First-principles data

BaSe3 (space group P-421m, no. 113), +2.25% (001) biaxial strain
functional: r²SCAN
lattice constant a: 7.520 Å
lattice constant c: 4.222 Å
density: 5.205 g/cm³
mean distance to the nearest neighbour: 2.646 Å
shortest distance from Ba to its first shell of neighbours: 3.419 Å
longest distance from Ba to its first shell of neighbours: 4.222 Å
experimental value: unstrained BaSe3 (BaS3 type, P-421m): density = 5.52 g/cm³ (X-ray powder diffraction); unstrained BaSe3 (P-421m): a = 7.28, c = 4.25 Å (powder, Guinier X-ray diffraction)

CsRbAl2BrCl5 (space group Imm2)
functional: HSE06@PBE
calculated smallest direct gap: 2.886 eV

Na2AgCrO3 (space group P-1)
functional: PBE+U
energy of formation: -1.52 eV per atom

CuSe (space group P63/mmc), started as NiAs type
functional: PET-MAD-S 1.6 (machine-learned potential)
remark: doubtful: it includes the strain energy of another functional's geometry
energy relative to the P63/mmc structure: 105.1 meV/atom

Na2SeO (space group P-6m2), at 2.5 GPa
functional: GGA-PBE
lattice constant a: 4.205 Å
lattice constant c: 9.528 Å
density: 3.208 g/cm³
mean distance to the nearest neighbour: 2.347 Å
shortest distance from Se to its first shell of neighbours: 2.483 Å
longest distance from Se to its first shell of neighbours: 2.860 Å

fcc Pd
functional: r²SCAN
elastic constant C44: 63.54 GPa
Poisson's ratio (Hill average): 0.393
longitudinal speed of sound in a polycrystal: 4.534 km/s
transverse speed of sound in a polycrystal: 1.900 km/s
elastic Debye temperature: 259.5 K
experimental value: C44 = 71.73 GPa (single crystal, 300 K), Poisson's ratio = 0.375, longitudinal speed of sound = 4540 m/s (fcc, 293 K), transverse speed of sound = 1900 m/s (fcc), Debye temperature = 274 K (compiled low-temperature limit)

rocksalt SnS (space group Fm-3m, no. 225)
functional: GGA-PBE
bulk modulus: 55 GPa
experimental value: SnS (alpha): bulk modulus = 36.6 GPa

ordered Mg0.625Hg0.375 (space group P63/mcm, no. 193), +1.5% shear, axes [1-100] and [11-20]
functional: GGA-PBE
remark: doubtful
density of states within about 0.4 eV of the Fermi level: 0.316 states/eV per atom
energy relative to the unstrained cell: 0.420 meV/atom